DFT results

- delta-titanium(II) hydride (space group No. 225): PBE volume 7.2 Å³/atom [measured: volume = 7.42 Å³/atom (diffraction)]
- La2Ag4PbGa (space group No. 166): PET-MAD-S 1.6 (machine-learned potential) lowest optical phonon at the zone centre (negative if imaginary) 27.43 cm⁻¹
- CoPdSi2 (space group No. 123): PBEsol formation energy -0.39 eV/atom
- TaN (tantalum(III) nitride) (space group No. 189), (0001)-plane biaxial strain: +3%, cell clamped out of plane: PBEsol mean distance to the nearest neighbour 2.119 Å, shortest distance from N to its first shell of neighbours 2.080 Å, longest distance from N to its first shell of neighbours 2.196 Å
- ordered WSe0.25S1.75 (space group No. 8): PBE+D3(BJ) hole mass (harmonic mean over directions) 0.664 m_e
- ordered NbAs0.5P0.5 (space group No. 44), (001) plane strained biaxially by -0.75%: PBE density of states within about 0.2 eV of the Fermi level 0.192 states/eV per atom, energy relative to the unstrained cell 2.049 meV/atom, mean in-plane stress, positive in tension -2.503 GPa
- ordered W0.5Mo0.5O3 (space group No. 99): AM05 (remark: doubtful: it includes the strain energy of another functional's geometry) formation energy -2.11 eV/atom
- zinc blende gallium monoarsenide (space group No. 216): PBE calculated smallest direct gap 0.159 eV [measured: band gap = 1.35 eV (ZnS type, 298 K)]
- ordered W0.5Mo0.5Te2, isolated sheet: PBE ionization potential 4.79 eV
- h-boron nitride, uniaxial strain ∥ [11-20]: +2%, transverse dimensions constant: rev-vdW-DF2 calculated smallest direct gap 3.439 eV [measured: BN (hexagonal (h-BN), P63/mmc): smallest direct gap = 6.45 eV (film, doped, 300 K, photocurrent excitation spectroscopy)]
- Rh2P (dirhodium phosphide) (space group No. 225): PBEsol volume 13.7 Å³/atom [measured: volume = 13.90 Å³/atom (diffraction)]
- WSiC2 (space group No. 6): PBE formation energy 0.29 eV/atom